Formula; Symmetry; Theory; Remark; Result; lab value
Al₂CaAs₂; R3̄m; DFT (PBEsol); without LO-TO splitting; highest zone-center phonon frequency 420 cm⁻¹; -
VKF₂Cl₂; P4/mmm; r2SCAN+SOC; -; net magnetic moment 0.3 μB per atom; -
InGaSSe; P63mc; vdW-DF3-opt2; -; calculated smallest direct gap 0.443 eV; -
PbInS₃; P3̄1m; r2SCAN+D3(BJ); -; lowest optical phonon at the zone centre (negative if imaginary) 28.50 cm⁻¹; -
rock-salt BaO; Fm-3m; DFT (PBEsol); "doubtful: two programs disagree under PBEsol; without LO-TO splitting"; highest zone-center phonon frequency 78 cm⁻¹; highest zone-centre phonon = 146 cm⁻¹ (infrared TO mode)
AlGa₂AgLa; I4̄m2; hybrid DFT (HSE06); -; "elastic constant C33 149.7 GPa; elastic constant C44 66.14 GPa; Poisson's ratio (Hill average) 0.229; longitudinal speed of sound in a polycrystal 4.775 km/s; transverse speed of sound in a polycrystal 2.830 km/s; elastic Debye temperature 340.4 K"; -
Al₂PtBa₂; R3̄m; MACE-MPA-0 (machine-learned potential); -; "shear modulus (Hill average) 6.77 GPa; Young's modulus (Hill average) 17.57 GPa; elastic constant C11 77.21 GPa; elastic constant C12 36.60 GPa; elastic constant C13 -1.41 GPa; elastic constant C33 4.24 GPa"; -
Ga₃InTe₂Se₂; R3m; DD-r2SCANH+SOC; -; calculated band gap 0.9 eV; -
Ga₂AsSb; P3m1; DFT (r2SCAN); -; volume 26 Å³ per atom; -
ZnCoMn₂; P4mm; hybrid DFT (HSE06); -; calculated band gap 0.0 eV; -
InCrHf₂; Cmmm; DFT (PBEsol); -; volume 19 Å³ per atom; -
Sc₂Sr₂O₅; P4/mmm; rigid-ion Morse (force field); without LO-TO splitting; highest zone-center phonon frequency 859 cm⁻¹; -